[DFT-r2SCAN] AlCuZr (space group Imma), +1.5% uniaxial strain along [010]: cell volume per atom = 16.3 Å^3/atom
[PET-OMat-S (machine-learned potential)] W2Rh2CoAl5 (space group P1), Cm order: cell volume per atom = 14.1 Å^3/atom
[DFT-HSE06] AlZn2AgTe4 (space group I-42m): cell volume per atom = 29.9 Å^3/atom
[DFT-PBEsol] Ag3AuBa2Ge4 (space group P-4m2): cell volume per atom = 22.3 Å^3/atom
[DFT-PBEsol] AgPd2NiMg4 (space group R-3m): cell volume per atom = 15.6 Å^3/atom
[HSE06+D3(BJ)] C12H4I4O2S4 (space group P-1), at 3 GPa: cell volume per atom = 14.4 Å^3/atom [lab value: C12H4I4O2S4 (P-1) at ambient pressure: volume 17.76 Å³/atom (300 K, diffraction)]
[DFT-HSE06] Pd3Co2 (space group Cmmm): cell volume per atom = 14.3 Å^3/atom
[r²SCAN+D3(BJ)] TaS2 (space group R-3m), +1% uniaxial strain along [0001]: cell volume per atom = 19.7 Å^3/atom [lab value: unstrained TaS2 (Fmm2): volume 35.06 Å³/atom (diffraction)]